Crystal, Symmetry, System, Functional, Remark, Result, measured
Y2NiSi3, Fmmm, -, r²SCAN, -, shear modulus 80 GPa; Young's modulus 194 GPa, -
Ag2S, Pn-3m, (110) surface, r²SCAN, -, surface energy 0.20 J/m², -
ZrAu intermetallic, P4/nmm, -, DFT-LDA, -, energy of formation -0.59 eV per atom, -
TlScTe2, R-3m, -, HSE, -, theoretical least direct gap 1.10 eV; theoretical band gap with spin-orbit coupling 0.38 eV, -
Ti3Pd5In, P4/mmm, interstitial C, r²SCAN, -, binding energy of one added C atom 1.88 eV; volume that one added C atom takes up 8.3 Å³; change of the cell's net moment with one C atom added -0.01 μB, -
CoRh2Zn intermetallic, Fm-3m, -, r²SCAN, -, energy of formation -0.21 eV per atom, -
MgZn6O7 (magnesium zinc oxide), R3, -, HSE, -, theoretical band gap 2.74 eV, -
Na6MgCd3Sb2O12, P2, -, r²SCAN, -, shear modulus 55 GPa; Young's modulus 138 GPa, -
GeSiB5 (31-1), C2, -, GGA-PBEsol, may be polar, surface energy 2.31 J/m², -
DyPaO4, Fd-3m, -, HSE, 4f levels left out, theoretical least direct gap 4.41 eV, -
Re23OsAl24Si24 (rhenium osmium aluminum silicide), Amm2, compare: mixture, LDA against the same mixture relaxed again, -, energy in LDA above the mixture of its competing phases 47 meV per atom, -
NaBiTi2O6, Pmc21, -, r²SCAN, -, energy of formation -2.65 eV per atom, -
Li2GeO3, Cmc2_1, -, r²SCAN, -, theoretical band gap 4.48 eV, optical gap = 6.0 eV
Cs6SnO (cesium tin oxide), R3m, -, r2SCAN+rVV10, -, energy of formation -0.53 eV per atom, -
TiPt2Zn intermetallic, P4/mmm, (101) surface, r²SCAN, -, surface energy 1.47 J/m², -
MgZn2Be3Te6 (magnesium zinc beryllium telluride), C2, -, HSE, -, theoretical least direct gap 2.85 eV, -